Crystal  Symmetry  System  Method  Result  observed
ordered Ba₀.₅Ca₀.₅ZrO₃  P4/mmm  -  DFT-PBE  density 5.155 g/cm³; mean distance to the nearest neighbour 2.264 Å; lattice constant a 5.924 Å; lattice constant c 4.183 Å; mean distance from the Ba site to its 12 nearest neighbours 2.978 Å  -
B2 CoFe  Pm-3m  -  DFT-PBE  density 8.275 g/cm³; mean distance to the nearest neighbour 2.464 Å; lattice constant a 2.845 Å; shortest distance from Co to another atom 2.464 Å  density 8.2 g/cm³ (wairauite), a = 2.857 Å (diffraction)
Rb₂Zn₃N₂Te  P6/mmm  -  DFT (LDA)  density 4.227 g/cm³; mean distance to the nearest neighbour 2.337 Å; lattice constant a 6.199 Å; lattice constant c 6.169 Å; mean distance from the Rb site to its 14 nearest neighbours 3.503 Å  -
Mg₂SnS₃  P-3m1  -  DFT-PBEsol  density 3.709 g/cm³; mean distance to the nearest neighbour 2.659 Å; lattice constant a 3.788 Å; lattice constant c 9.492 Å; mean distance from the Mg site to its 6 nearest neighbours 2.625 Å  -
Li2SrTaNbO7  Cmmm  -  DFT-PBEsol  density 5.745 g/cm³; mean distance to the nearest neighbour 2.028 Å; lattice constant a 5.583 Å; lattice constant b 18.08 Å; lattice constant c 5.583 Å  -
Cu2Te  Fm-3m  -  DFT-PBE  density 7.186 g/cm³; mean distance to the nearest neighbour 2.674 Å; lattice constant a 6.175 Å; mean distance from the Te site to its 8 nearest neighbours 2.674 Å  a = 6.1 Å (fcc cubic); Cu2Te (hexagonal, P6/mmm): density 7.34 g/cm³
Zr₃SiO₈  P2/m  -  DFT-PBE  density 5.031 g/cm³; mean distance to the nearest neighbour 1.968 Å; lattice constant a 4.715 Å; lattice constant b 3.166 Å; lattice constant c 9.505 Å; β of the conventional cell 91.57 °  -
Hf₃W₃Zn₄  Amm2  -  DFT-PBE  density 13.30 g/cm³; mean distance to the nearest neighbour 2.532 Å; lattice constant a 3.482 Å; lattice constant b 9.804 Å; lattice constant c 9.863 Å; mean distance from the Hf site to its 6 nearest neighbours 2.719 Å  -
Mg₂Co₃Pt₃C₂  P-4m2  -  DFT-PBEsol  density 11.12 g/cm³; mean distance to the nearest neighbour 2.116 Å; lattice constant a 3.972 Å; lattice constant c 7.900 Å; mean distance from the Pt site to its 2 nearest neighbours 2.017 Å  -
VOTe  Cmmm  -  DFT-PBEsol  density 6.708 g/cm³; mean distance to the nearest neighbour 2.181 Å; lattice constant a 6.372 Å; lattice constant b 9.865 Å; lattice constant c 3.064 Å; mean distance from the Te site to its 3 nearest neighbours 2.696 Å  -
15R-zinc monosulfide  -  -  DFT-PBE  density 4.011 g/cm³; mean distance to the nearest neighbour 2.357 Å; lattice constant a 3.848 Å; lattice constant c 47.20 Å; shortest distance from Zn to another atom 2.356 Å  a = 3.82, c = 46.8 Å (15R, hexagonal axes); ZnS (β, hexagonal 6mm, P63mc): density 4.1 g/cm³ (single crystal)
La2ScLuO6  P3m1  -  DFT-PBE  density 6.785 g/cm³; mean distance to the nearest neighbour 2.247 Å; lattice constant a 3.752 Å; lattice constant c 11.92 Å; mean distance from the Sc site to its 4 nearest neighbours 2.137 Å  -
ScAl5N6  R32  -  DFT-PBE  density 3.462 g/cm³; mean distance to the nearest neighbour 1.932 Å; lattice constant a 5.863 Å; lattice constant c 12.76 Å; mean distance from the Sc site to its 5 nearest neighbours 2.119 Å  -
K₂Zn₃P₂I₂  Ima2  -  DFT-PBE  density 3.594 g/cm³; mean distance to the nearest neighbour 2.691 Å; lattice constant a 14.70 Å; lattice constant b 11.64 Å; lattice constant c 6.369 Å; mean distance from the I site to its first shell of neighbours 2.944 Å  -
zirconium(IV) iodide (ZrI₄)  P-43m  +1% biaxial strain parallel to (001)  rev-vdW-DF2  density 4.230 g/cm³; mean distance to the nearest neighbour 2.692 Å; shortest distance from Zr to its first shell of neighbours 2.692 Å; longest distance from Zr to its first shell of neighbours 2.692 Å; strain normal to the (001) plane -0.707 %  unstrained ZrI4 (phase not stated): density 4.85 g/cm³ (cubic)
WAsBr  P-6m2  -  rev-vdW-DF2  density 9.448 g/cm³; mean distance to the nearest neighbour 2.640 Å; lattice constant a 3.147 Å; lattice constant c 13.88 Å; mean distance from the As site to its 3 nearest neighbours 2.611 Å  -